With SCAN, we obtain for a thin (110)-oriented layer of Ga2Cu (approximately 10 Å thick, with Pt on the outermost Ga sites) a work function of 5.05 eV.
With PBE+D3(BJ), we obtain for a neutral sulfur self-interstitial (S_i) in trigonal Mo2S3Se in P3m1 (24-atom supercell) a largest shift of a host atom of 1.502 Å.
Calculations on a (110) slab of cubic MgLiSn in F-43m (9.0 Å slab) with PBE yield a calculated band gap of 0.00 eV.
With PBE, we obtain for a neutral vacancy on the tantalum sublattice (VTa) in wolframite InTaO4 in P2/c (24-atom supercell) a mean outward shift of the defect site's first shell of neighbours of 0.195 Å and a largest shift of a host atom of 0.351 Å.
Calculations on orthorhombic MgCdB4H16 in Cmm2 with PET-OMat-S+D3(BJ) (machine-learned potential) (remark: doubtful: the cell and its end members may not have kept one structure) yield an energy of mixing from MgB2H8 and CdB2H8 in the P42nm structure of 1.083 meV/atom.
Calculations on Cu2InAlSe4 in I-4 with PBEsol yield a lattice constant a of 5.663 Å and a lattice constant c of 11.32 Å.
With LDA, we obtain for trigonal Zn2SeTe in P3m1 a bulk modulus of 61 GPa.
Calculations on a nanosheet of trigonal Sn3SSe5 in P31m (2-layer-thick film) with rev-vdW-DF2 (remark: doubtful) yield an electron affinity of 5.60 eV.
Calculations on a (100) slab of tetragonal Li3In in I4/mmm (6.3 Å slab) with r2SCAN yield a density of states within about 0.2 eV of the Fermi level of 0.423 states/eV per atom.
With PBE, we obtain for a (11-20) slab of rhombohedral MgZn3S3Se in R3m (7.9 Å slab) an ionization energy of 6.03 eV.
Calculations on the (100) surface of Zr3Ti2N5 in C2/m (3.5 Å film) with PBE yield a density of states within about 0.2 eV of the Fermi level of 0.650 states/eV per atom.
Calculations on Hf3Ge2SiN8 in C2/m with LDA (remark: doubtful: it includes the strain energy of another functional's geometry) yield an energy of formation of -1.31 eV/atom.
Calculations on tetragonal Ag4BrClI2 in I4mm with PBE+D3(BJ) yield a volume of 26.8 Å³/atom.
Calculations on a sheet of TiS3 with r2SCAN yield an ionization energy of 5.57 eV.
Calculations on monoclinic In5AlAs2Sb4 in Pm with r2SCAN yield a mean distance from As to its 4 nearest neighbours of 2.671 Å.
Calculations on a (110) slab of tetragonal Fe2RhCo in P4/mmm (8.2 Å slab) with PBE yield a density of states within about 0.2 eV of the Fermi level of 0.739 states/eV per atom, a spin polarisation near the Fermi level of -55.98 % and a largest spin moment on one atom of 3.022 μB.
Calculations on a (010) slab of orthorhombic NbW2Mo in Imm2 (4.5 Å slab) with rev-vdW-DF2 yield a density of states within about 0.2 eV of the Fermi level of 1.245 states/eV per atom.
With PBE, we obtain for the (10-10) surface of Hg2SSe in P63mc (11.3 Å film) a mean distance to the nearest neighbour of 2.562 Å, a distance between the film's outermost nuclei of 10.38 Å and a shortest distance between two atoms of 2.420 Å.
Calculations on substitutional boron on the carbon site (BC) (site 3 of 4) in 8H-SiC (B doping level: 12.5%) with PBEsol yield a calculated gap between filled and empty levels of 0.000 eV.
Calculations on Ga3AlIn2N6 in P31m with HSE06@PBE yield a calculated band gap of 2.40 eV.
Calculations on a (001) slab of orthorhombic Au2AgSn in Cmcm (9.9 Å slab) with PET-MAD-S 1.6 (machine-learned potential) yield a surface energy of 0.56 J/m2.
Calculations on a nanosheet of orthorhombic ZrTi3N4Cl4 in Cmm2 (1-layer-thick film) with PBE+D3(BJ) (remark: doubtful) yield an electron affinity of 5.77 eV.
Calculations on wurtzite AlAs in P63mc with revPBE yield a bulk modulus of 64 GPa. Measurements on AlAs (F-43m) find a bulk modulus of 74 GPa (X-ray diffraction in a diamond anvil cell).
Calculations on a (001) slab of B-Ta2O5 in C2/c (13.4 Å slab) with PBEsol yield a surface energy of 1.69 J/m2.
Calculations on Ga3ScAl2N6 in P31m with PBE yield a calculated smallest direct gap of 2.860 eV.
With LDA, we obtain for a (101) slab of tetragonal Na2Au in I4/mcm (11.2 Å slab) a work function of 3.04 eV.
With r2SCAN, we obtain for Li9Si4 in P63/mmc a density of states within about 0.4 eV of the Fermi level of 0.194 states/eV per atom.
Calculations on orthorhombic Mg2Zn2SnSiO8 in Imm2 with vdW-DF-cx yield an energy of formation of -2.22 eV/atom.
With PBEsol, we obtain for a neutral vacancy on the titanium sublattice (VTi) (site 2 of 3) in trigonal Ti3NbAl2C2 in P3m1 (32-atom supercell) a mean outward shift of the defect site's first shell of neighbours of 0.077 Å and a largest shift of a host atom of 0.077 Å.
Calculations on trigonal Cd2SeTe in P3m1 with PBE yield a lattice constant a of 4.532 Å and a lattice constant c of 7.419 Å.
Calculations on a silver substitutional (AgCu) in Cu (site fraction 1/27) with PET-OMAD-S (machine-learned potential) yield a substitution energy of 0.44 eV.
Calculations on a (100) slab of monoclinic VCrPt4 in C2/m (4.2 Å slab) with PBE (remark: not the ground state) yield a mean distance to the nearest neighbour of 2.658 Å, a distance between the film's outermost nuclei of 2.772 Å and a shortest distance between two atoms of 2.640 Å.